DFT results

We ran LDA on CsRbMgFeH6 [P3m1] (remark: doubtful) and found that its harmonic mean of the directional hole effective masses is 7.931 m_e.
We ran r2SCAN on GaAlAsSb [P2/m] (on the lattice of GaAlPSb) and found that its ⟨d_NN⟩ is 2.482 Å and its mean As-site bond distance (CN = 4) is 2.489 Å.
We ran r2SCAN on Lu3Ru2Pt [P4/mmm] and found that its ΔE_f is -0.81 eV per atom.
We ran PET-MAD-S 1.6 (machine-learned potential) on ordered In0.125Ga0.375Al0.5N [P3m1, No. 156] (uniaxially strained by +2.25% along [0001]) and found that its strain energy is 6.094 meV atom⁻¹ and its axial stress under uniaxial loading (tensile positive) is 7.631 GPa.
When SnTi2 [P63/mmc, No. 194] is calculated with PET-OMat-S (machine-learned potential), the average volume per atom is 18.4 A^3/atom. In experiments on SnTi2 (P63/mmc), the volume is 17.81 Å³/atom (diffraction).
We ran HSE06 on AlHgSbS [R3m, No. 160] and found that its calculated electronic band gap is 0.43 eV.
When SiN2 [Pa-3] (+1.2% uniaxial strain along [001]) is calculated with mBEEF, the average volume per atom is 7.3 A^3/atom.
When trigonal GeSb4Te7 ([11-20]–[1-100] shear strain: +4.5%) is calculated with r2SCAN+rVV10, the ⟨d_NN⟩ is 2.985 Å, the smallest first-neighbour distance of antimony is 2.971 Å and the distance from Sb to its farthest first-shell neighbor is 3.184 Å.
When PdTa4 [I4/m, No. 87] is calculated with PET-OMat-S (machine-learned potential), the c44 is 65.42 GPa, the isotropic Poisson ratio (VRH) is 0.374, the longitudinal wave velocity of the polycrystalline aggregate is 4.116 km s⁻¹, the S-wave velocity of the polycrystalline material is 1.845 km s⁻¹ and the Debye temperature derived from elastic moduli is 237.8 K.
When NaCrS2 [P-3m1] is calculated with LDA, the average volume per atom is 16.9 A^3/atom. Measurements on NaCrS2 (R-3m) find a volume of 17.77 Å³/atom (300 K, diffraction).
When GaCo3 [Cmcm, No. 63] (fixed Co3Si cell) is calculated with PBEsol, the bulk elastic modulus is 279 GPa.
We ran PBEsol on CoPd5 [Cmmm] and found that its average volume per atom is 14.0 A^3/atom.
We ran PBEsol on AlW4Mo5 [P4/mmm, No. 123] (fixed Ta5W4Al cell) and found that its bulk elastic modulus is 193 GPa.
We ran HSE06 on Ga6Ni2Co3Rh [I4/mmm, No. 139] ((110) plane strained biaxially by -3%) and found that its DOS within ~0.4 eV of E_F is 0.205 states/eV per atom, its spin polarization around the Fermi energy is 6.18 % and its maximum atom-resolved spin moment is 1.560 Bohr magnetons.
We ran r2SCAN on TiWRu3Co3 [P-4m2] (+1% biaxial strain in the (100) plane) and found that its lattice parameter c is 7.464 Å, its theoretical density is 11.53 g/cm3, its ⟨d_NN⟩ is 2.571 Å, its smallest first-neighbour distance of titanium is 2.621 Å, its distance from Ti to its farthest first-shell neighbor is 2.716 Å and its ε_zz (z normal to the (100) plane) is -1.258 %.
When wurtzite GaP [P63mc, No. 186] is calculated with r2SCAN, the calculated direct band gap is 1.744 eV. Experiment gives GaP (P63mc) a band gap of 2.19 eV (nanostructure, film, 10 K, photoluminescence excitation).